First-principles data

* La2AsBi (R-3m): PBEsol V/N 31.7 Å³ per atom
* lanthanum vanadium nickel phosphide (LaVNiP2) (I-4m2): r2SCAN V/N 17.4 Å³ per atom
* Sc4SbTe3S (Cm): PET-OMat-S (machine-learned potential) V/N 26.2 Å³ per atom
* Cs2SrZn2S4 (C2/m): PET-OMat-S (machine-learned potential) V/N 29.0 Å³ per atom
* GeSiC (Cm): r2SCAN V/N 14.2 Å³ per atom
* intermetallic LiBaBi (P63/mmc): SevenNet-0 (machine-learned potential) V/N 33.8 Å³ per atom
* intermetallic LiCeSn2 (Cmcm): PBEsol V/N 23.4 Å³ per atom [expt.: volume 22.71 Å³/atom (diffraction)]
* Y2GeAs (Cmcm): r2SCAN V/N 23.9 Å³ per atom
* intermetallic Hf2FeCo4Ni2 (C2): PBEsol V/N 12.3 Å³ per atom
* intermetallic La6AuIn2 (P-62m): HISS V/N 33.2 Å³ per atom
* TiNi4P2 (P42/mnm): r2SCAN+rVV10 V/N 11.4 Å³ per atom
* Ti2TaNbRu2Al10 (I4/mmm): optB88-vdW V/N 15.6 Å³ per atom
* neodymium gold antimonide (NdAuSb2) (P4/nmm): PET-OMat-S (machine-learned potential) V/N 25.6 Å³ per atom
* intermetallic Ta2Mn2NbNi (C2/m): PBEsol V/N 14.0 Å³ per atom
* Zn3S2Te (P63mc): MACE-MPA-0 (machine-learned potential) V/N 23.1 Å³ per atom
* intermetallic Ta5TiIn2 (I4/mmm): HISS V/N 18.4 Å³ per atom
* Ni4Al2Si5Ge (P1): HSE06 V/N 13.1 Å³ per atom
* Bi3SbSeTe5 (Pm): r2SCAN+D3(BJ) V/N 33.5 Å³ per atom
* ZnSiP2 (Fdd2): PBEsol V/N 18.7 Å³ per atom
* HfNi2Si2 (I4/mmm): r2SCAN V/N 13.3 Å³ per atom
* intermetallic BaMg2Sn2 (P4/nmm): PBEsol V/N 28.6 Å³ per atom
* beta-HfMo2O8 (C2/c): HSE06 V/N 12.9 Å³ per atom
* cubic Laves phase LaIr2: MACE-MPA-0 (machine-learned potential) V/N 19.4 Å³ per atom [expt.: volume 18.92 Å³/atom (diffraction)]
* Mn8Fe3NiAs4 (P-43m): PBEsol (remark: doubtful) V/N 11.3 Å³ per atom